Computed values

| Compound | Space group | System | experiment | Functional | Remark | Result |
|---|---|---|---|---|---|---|
| orthorhombic ScMo5 | No. 65 | - | - | WC | - | theoretical band gap 0.00 eV |
| tetragonal MgZn2SbS4 | No. 121 | - | - | PBEsol | without LO-TO splitting | highest zone-center phonon 330 cm-1 |
| LaAg2Al2 | I4/mmm | +1.5% biaxial strain in the (110) plane | - | r²SCAN+SOC | - | density of states within about 0.2 eV of the Fermi level 0.589 states/eV per atom; energy relative to the unstrained cell 3.482 meV/atom; mean in-plane stress, positive in tension 1.665 GPa |
| rhombohedral Ge4As7N | No. 146 | on the lattice of Si4As7N | - | PET-OMat-S (machine-learned potential) | without LO-TO splitting | highest zone-center phonon 455 cm-1 |
| tetragonal KCdAs | No. 129 | - | - | LAK | - | volume 28.5 Å³/atom |
| Sr3VO4 | P2/c | - | - | r2SCAN | - | lowest optical phonon at the zone centre (negative if imaginary) 93.71 cm⁻¹ |
| In2BaCl2Br2 | C2/m | - | - | M08-HX | - | theoretical smallest direct gap 4.833 eV |
| orthorhombic MgTa2O6 | No. 44 | - | MgTa2O6 (P42/mnm): static permittivity 30.5 (powder, microwave dielectric measurement) | r2SCAN | - | static dielectric constant 99.2 |
| cubic NbCo2Zn | No. 225 | - | - | LDA | - | magnetic moment 0.00 μB/atom |
| orthorhombic BaZnO2 | No. 63 | - | - | PBEsol | - | theoretical smallest direct gap 2.284 eV |
| trigonal Hf2TaSe4Te2 | No. 156 | -0.5% uniaxial strain along [1-100] | - | rVV10 | - | volume 26.4 Å³/atom |
| hexagonal MnIn | No. 191 | -2% uniaxial strain along [11-20] | - | PBEsol+DMFT | - | largest lasting moment of a d shell in the paramagnet 3.412 μB; largest instantaneous moment of a d shell 3.581 μB |
| hexagonal Mg2Al | No. 194 | - | - | PBEsol | - | volume 20.2 Å³/atom |
| tetragonal ordered Sn0.5Ge0.5S2 | No. 82 | +3% biaxial strain in the (100) plane | - | HSE06 | - | lattice constant c 9.674 Å; density 3.118 g/cm³; mean distance to the nearest neighbour 2.258 Å; shortest distance from S to its first shell of neighbours 2.222 Å; longest distance from S to its first shell of neighbours 2.424 Å |
| monoclinic PtAg4Sn | No. 12 | - | - | WC | doubtful: it includes the strain energy of another functional's geometry | formation energy -0.06 eV/atom |
| monoclinic BeCd3SeTe3 | No. 8 | on the lattice of BeZn3SeTe3 | - | HSE06 | - | theoretical band gap 1.93 eV |